Ba2BiSbO6 (Fm-3m): theory against experiment

Volume. Calculations give 16.11 Å³/atom with MACE-MPA-0+D3(BJ) (machine-learned potential), 16.02 Å³/atom with PET-OMat-S+D3(BJ) (machine-learned potential), 15.67 Å³/atom with the RPA on the volume (on r2SCAN's orbitals), 15.8 Å³/atom with r2SCAN, 15.81 Å³/atom with PBEsol+D3, 15.69 Å³/atom with HSE06, 16.31 Å³/atom with PBE and 16.3 Å³/atom with SevenNet-0 (machine-learned potential). Experiment gives 15.79 Å³/atom (diffraction).

Lattice constant a. Calculations give 8.674 Å with PBE and 8.581 Å with r2SCAN. Experiment gives 8.579 Å (diffraction).